First-principles data

GW (G₀W₀@PBE) predicts that alpha-cristobalite-like CO2 (P41212) has a calculated band gap of 9.68 eV.
DFT-PBEsol predicts that GeSi<sub>2</sub>N<sub>4</sub> (P2<sub>1</sub>/m) has a directionally averaged hole effective mass (harmonic mean) of 1.123 m_e.
RPBE gives antiperovskite Co<sub>3</sub>ZnN (spins alternating (111) planes) (remark: doubtful: it includes the strain energy of another functional's geometry) a ΔE vs. the FM-initialized calculation of 49.52 meV per Co atom.
optB88-vdW predicts that TaWSe<sub>4</sub> (C2/m) (+1.5% biaxial strain in the (100) plane) has a cell volume per atom of 22.7 A^3/atom.
DFT-PBEsol gives LaYFe<sub>2</sub>O<sub>6</sub> (P4/mmm) an electronic density of states near the Fermi level (within about 0.2 eV) of 0.478 states/eV per atom, a spin polarization near the Fermi level of -59.43 % and a highest spin magnetic moment among all atomic sites of 2.418 Bohr magnetons.
PET-OMat-S+D3(BJ) (machine-learned potential) gives stannite-type Cu<sub>2</sub>CdSnS<sub>4</sub> (remark: without LO-TO splitting) a highest optical phonon frequency at Γ of 344 cm^-1.
DFT-PBEsol predicts that BaTe3 (P-421m) (+1.2% uniaxial strain along [100]) has a c-axis lattice parameter of 4.245 Å, a density ρ of 6.451 g cm⁻³, a nearest-neighbor distance averaged over all atoms of 3.141 Å, a maximum first-shell bond length around tellurium of 3.066 Å and an average lateral strain of -0.399 %. Experiment gives unstrained BaTe3 (P-421m) a = 7.915, c = 4.43 Å.
DFT-PBEsol predicts that HfTi2N3 (P-3m1) has an electronic density of states near the Fermi level (within about 0.2 eV) of 0.362 states/eV per atom.
HSEsol gives ZnCdSeTe (Pmm2) (-2% uniaxial strain along [010]) a calculated band gap of 1.43 eV.
DFT-PBEsol gives K<sub>2</sub>PbGeO<sub>4</sub> (C2) a cell volume per atom of 17.4 A^3/atom.
MACE-MPA-0 (machine-learned potential) predicts that Sr2RuSnO6 (P4/mmm, #123) has a lowest ω<sub>opt</sub>(Γ) (< 0 if imaginary) of -160.2 cm^-1.
PET-OMat-S (machine-learned potential) predicts that Pt3NiAl4 (R3) (+3% uniaxial strain along [11-20]) has a strain energy of 7.664 meV atom⁻¹ and a uniaxial stress σ (positive in tension) of 5.607 GPa.
PET-MAD-S 1.6 (machine-learned potential) predicts that InGaPAs (P3m1) (-2% uniaxial strain along [0001]) has a strain energy of 4.139 meV atom⁻¹ and a uniaxial stress σ (positive in tension) of -2.707 GPa.
DFT-PBEsol gives Al<sub>4</sub>Hf<sub>3</sub>C<sub>6</sub> (R-3m) an E<sub>f</sub> of -0.52 eV per atom.
PET-OMAD-S (machine-learned potential) gives γ-Ba<sub>4</sub>Ta<sub>2</sub>O<sub>9</sub> (P6<sub>3</sub>/m) (+1.2% biaxial strain in the (0001) plane) a lowest ω<sub>opt</sub>(Γ) (< 0 if imaginary) of 35.84 cm^-1.
DFT (LDA) gives PtPdTe4 (P21/c) (+2.4% uniaxial strain along [001]) a strain energy of 3.388 meV atom⁻¹ and a uniaxial stress σ (positive in tension) of 1.800 GPa.
B3LYP predicts that ScAlO<sub>3</sub> (R3c) (at 4 GPa) has a calculated minimum direct energy gap of 7.074 eV.
optB88-vdW gives VReS3Se (P3m1) an electronic density of states near the Fermi level (within about 0.2 eV) of 0.730 states/eV per atom, a spin polarization near the Fermi level of -5.41 % and a highest spin magnetic moment among all atomic sites of 0.532 Bohr magnetons.
PBE+D3(BJ) gives Li<sub>2</sub>H<sub>2</sub>OS (Pm) a cell volume per atom of 10.5 A^3/atom.
HSE03 predicts that GaB<sub>2</sub>N<sub>2</sub>P (Amm2) has a calculated minimum direct energy gap of 1.516 eV.
DFT-r2SCAN predicts that In2AlP2As (P3m1) has an average electron effective mass of 0.10 m_e.
PET-MAD-S 1.6 (machine-learned potential) predicts that TaW<sub>7</sub> (C2/m) (-1.5% biaxial strain in the (001) plane) has a cell volume per atom of 15.9 A^3/atom.
DFT-PBEsol gives Au2In3Sn (R3m) a cell volume per atom of 23.6 A^3/atom.
DFT-PBE predicts that CdTe (+0.5% uniaxial strain along [001]) (remark: without LO-TO splitting) has a highest optical phonon frequency at Γ of 145 cm^-1. Experimentally, unstrained CdTe (F-43m) has a highest zone-centre phonon of 141 cm⁻¹ (Raman scattering).
DFT-PBE gives Al2NP (P3m1) (at 15 GPa) a lowest ω<sub>opt</sub>(Γ) (< 0 if imaginary) of 49.01 cm^-1.
MACE-MPA-0 (machine-learned potential) gives A15 Ti3Ir (Pm-3n) (-1% biaxial strain in the (111) plane) a cell volume per atom of 15.3 A^3/atom. In the lab, unstrained Ti3Ir (Pm-3n) shows a volume of 15.71 Å³/atom (diffraction).
DFT-PBE predicts that CdZnS<sub>2</sub> (P-4m2) (-4.5% biaxial strain in the (001) plane) has an ε<sub>s</sub> of 9.7.
rev-vdW-DF2 gives Sn<sub>2</sub>OF<sub>2</sub> (C2/m) (-0.5% biaxial strain in the (001) plane) a maximum first-shell bond length around oxygen of 2.126 Å and a perpendicular strain ε<sub>⊥</sub> along the (001) normal of 0.388 %.
PW91 predicts that Mg2SeSO2 (R3m) (remark: doubtful: it includes the strain energy of another functional's geometry) has an E<sub>f</sub> of -1.17 eV per atom.
PET-MAD-S 1.6+D3(BJ) (machine-learned potential) predicts that B<sub>2</sub>NP (P-6m2) has an elastic stiffness coefficient c<sub>44</sub> of 8.77 GPa and a Poisson's ratio (Voigt–Reuss–Hill average) of 0.301.
DFT-PBE predicts that beta-Cu2HgI4 (I-42m) (-2.4% uniaxial strain along [110]) has a calculated minimum direct energy gap of 0.496 eV. Experiment gives Cu2HgI4 (I-42m) a band gap of 1.96 eV (film, optical measurement).
DFT-PBEsol gives β-Si3N4 (P63/m) (at 4 GPa) a cell volume per atom of 10.3 A^3/atom. Measurements on Si3N4 (P63/m) at ambient pressure find a volume of 10.39 Å³/atom (150 K, diffraction).